Benchmark for IrBi4 (R-3m)

### Volume
| source | value | notes |
|---|---|---|
| r²SCAN+rVV10 | 31.79 Å³/atom | calculated |
| measured | 31.76 Å³/atom | 293 K, diffraction |